ordered Sn0.5Ge0.5S [Pm, monoclinic] / LDA / bulk modulus K 47 GPa
ordered Hg3SnSe3.5Te0.5 [Pm, monoclinic] / HSE06 / theoretical energy band gap 0.00 eV
HfZr2Se6 [P-3m1, trigonal] / r2SCAN (remark: doubtful: it includes the strain energy of another functional's geometry) / heat of formation -1.17 eV/atom
MnCoPdNi [Pmmm, orthorhombic], (100)-plane biaxial strain: -3% / PBE / volume per atom 12.4 A^3/atom
TiVSi4 [Amm2, orthorhombic], (001)-plane biaxial strain: +1.2% / LDA (VWN) / average DOS within approximately ±0.2 eV of the Fermi level 0.526 states/eV per atom
NbSe2, freestanding sheet, +3.6% in-plane biaxial strain / GFN1-xTB (tight binding) / average DOS within approximately ±0.2 eV of the Fermi level 1.631 states/eV per atom / E(ε) − E(0) 14.87 meV per atom / mean normal membrane stress (tension positive) 1.977 N/m
PbI2, sheet, +2% biaxial strain in its plane / PBE0@PBE / E_vac − E_VBM 7.26 eV
BaSn5 [P6/mmm] / PBEsol / volume per atom 29.0 A^3/atom
TiSnS3Se [P3m1, trigonal] / PET-OMat-S+D3(BJ) (machine-learned potential) / heat of formation -0.87 eV/atom
ordered Sn0.5Si0.5O2 [P2_1, monoclinic], (001)-plane biaxial strain: +1% / PBE / theoretical energy band gap 2.94 eV
GaAl2Sb2As [Cm, monoclinic] / SevenNet-l3i5 (machine-learned potential) / lowest zone-centre optic mode frequency (negative when imaginary) 50.80 cm^-1
MnSe [Pmc2_1, orthorhombic], -3% axial strain in the [100] direction / revPBE / magnetic moment 0.00 μ_B/atom
ZrO2 [Pca21], +2% biaxial strain in the (100) plane, other dimensions held / PBEsol / hole effective mass m_h* harmonically averaged over directions 1.837 m_0 / E(ε) − E(0) 13.20 meV per atom / average in-plane stress (tensile positive) 9.689 GPa
PI3, freestanding sheet / PBE / theoretical minimum direct band gap 2.091 eV
rock salt NaBr [Fm-3m, cubic] / r2SCAN / theoretical minimum direct band gap 4.984 eV [measured: band gap 7.5 eV (rock-salt, approximate)]
NbSb2 [C2/m, monoclinic], (010)-plane biaxial strain: -0.8% / r2SCAN / cell parameter a 10.20 Å / b lattice parameter 3.696 Å / c-axis lattice parameter 8.330 Å / density ρ 8.219 g cm⁻³ / avg. NN distance r_NN 2.853 Å / minimum distance from Sb to its nearest neighbors 2.794 Å [measured: NbSb2 (C2/m): a = 10.23, b = 3.63, c = 8.33 Å (powder, X-ray diffraction, on the paper's own axes); unstrained NbSb2 (monoclinic, C2/m): density 8.22 g/cm³]